Calculated properties

Measurements on InN (phase not stated) find a band gap of 0.7 eV (approximate, revised value). According to r2SCAN, B1 InN has a calculated band gap of 0.4 eV.
According to PBEsol, orthorhombic Ba1 Cs1 I3 (Pnma) has a calculated band gap of 3.6 eV.
At the HSE06@PBE level, monoclinic Al1 B2 N3 (Cm) shows a calculated band gap of 4.4 eV.
At the B3LYP level, BiSbSTe2 (Pm) (+2.25% biaxial strain in the (001) plane, other dimensions held) shows a calculated band gap of 1.0 eV.
According to HSE06@PBE, rhombohedral Mo1 Se1 Te1 (R3m) (-1% biaxial strain in the (0001) plane) has a calculated band gap of 1.0 eV.
In the lab, Mo1 S2 Se2 W1 (alloy, P63/mmc) shows an optical gap of 1.74 eV (nanostructure, UV-Vis absorbance). According to LDA, hexagonal Mo1 S2 Se2 W1 (P-6m2) (+2% uniaxial strain along [1-100], other dimensions held) has a calculated band gap of 0.7 eV.
When O2 V1 (phase not stated) is measured, the optical gap is 0.6 eV (semiconducting low-temperature phase, approximate, gradual absorption edge, optical absorption). At the PBE level, orthorhombic O2 V1 (Imma) shows a calculated band gap of 0.0 eV.
Experimentally, As (grey amorphous) at ambient pressure has a band gap of 1.2 eV (300 K). According to PBE+rVV10L, orthorhombic As (Imma) (at 2 GPa) has a calculated band gap of 0.0 eV.
At the PBE0 level, Ge2SbNbO6 (Amm2) shows a calculated band gap of 3.2 eV.
At the PBE level, HfSi2O6 (C222) shows a calculated band gap of 5.0 eV.
At the PBE+D3(BJ) level, SiGe5N8 (Pm) shows a calculated band gap of 2.5 eV.
In experiments on Si0.5Ge0.5 (alloy, amorphous), the optical gap is 1.45 eV (film, hydrogenated a-Si,Ge:H, about 50 at.% Ge, glow discharge, Tauc plot). According to LAK, rhombohedral ordered Si0.5Ge0.5 (R-3m) has a calculated band gap of 1.0 eV.
Measurements on unstrained Al1 Cu1 (body-centered orthorhombic) find a band gap of 0 eV (metallic, no gap). According to r2SCAN, triclinic Al1 Cu1 (P-1) (-2% uniaxial strain along [001]) has a calculated band gap of 0.0 eV.
According to RPBE, TiTaSe4 (Cmmm) has a calculated band gap of 0.0 eV.
At the PBE+D3 level, orthorhombic Al3 Ga1 Sr1 (Cmme) shows a calculated band gap of 0.0 eV.
According to LDA, trigonal Mg2 O3 Zn1 (P-3m1) (+1.6% uniaxial strain along [1-100]) has a calculated band gap of 2.9 eV.
According to HSE06, hexagonal Ag1 Ba1 Bi1 (P63/mmc) has a calculated band gap of 0.0 eV.
Experiment gives unstrained Sn (α) a band gap of 0.0 eV (300 K, direct). According to WC, Sn (P4/nmm) (+2% uniaxial strain along [001]) has a calculated band gap of 0.0 eV.
Measurements on unstrained Ag1 Fe1 O2 (3-layer polytype, R-3m) find an optical gap of 1.82 eV (powder, diffuse reflectance). At the PBE level, orthorhombic Ag1 Fe1 O2 (Cmcm) (+3% uniaxial strain along [100]) (remark: doubtful: the gap is so narrow that the bands may be crossed or inverted) shows a calculated band gap of 0.1 eV.
According to LDA, hexagonal Pb3 Zn1 (P63/mmc) has a calculated band gap of 0.0 eV.
According to LDA, monoclinic Pd1 Pt1 Se4 (P21/c) (remark: doubtful: the gap is so narrow that the bands may be crossed or inverted) has a calculated band gap of 0.1 eV.
According to LDA, orthorhombic Mo1 N4 Zr3 (Cmmm) (at 6 GPa) has a calculated band gap of 0.0 eV.
According to LDA, monoclinic ordered GeS0.75Se1.25 (C2) (+2% biaxial strain in the (001) plane) has a calculated band gap of 1.4 eV.
According to PBE0@PBE, SnGeN2 (Ima2) (-2.25% biaxial strain in the (001) plane) has a calculated band gap of 1.7 eV.
According to HSE06@PBE, trigonal ordered WSe0.5Te1.5 (P3m1) has a calculated band gap of 1.1 eV.
As measured, Ir (Fm-3m) has a band gap of 0 eV (a metal, no gap). According to r2SCAN+rVV10, hexagonal Ir (P63/mmc) has a calculated band gap of 0.0 eV.
In the lab, unstrained CoFe (phase not stated) shows a band gap of 0 eV (metallic, no gap). At the MS2 level, B2 CoFe (+2.4% uniaxial strain along [001]) shows a calculated band gap of 0.0 eV.
When InAs (wurtzite, P63mc) is measured, the band gap is 0.44 eV (nanostructure, 300 K, polarized photocurrent spectroscopy). According to HSE06, wurtzite InAs (P63mc) has a calculated band gap of 0.2 eV.
Experimentally, ZrO2 (tetragonal, P42/nmc) at ambient pressure has a band gap of 5.8 eV. At the PBE+SOC level, t-ZrO2 (at 5 GPa) shows a calculated band gap of 4.1 eV.
At the PBEsol level, tetragonal C4 Nb3 W3 (P4mm) (at 2.5 GPa) shows a calculated band gap of 0.0 eV.
In experiments on TiO2 (anatase, I41/amd), the band gap is 3.2 eV (bulk). At the PW91 level, fluorite TiO2 (Fm-3m) shows a calculated band gap of 1.1 eV.
According to HSE06+D3(BJ), trigonal Al6 As3 N1 P2 (P31m) has a calculated band gap of 1.5 eV.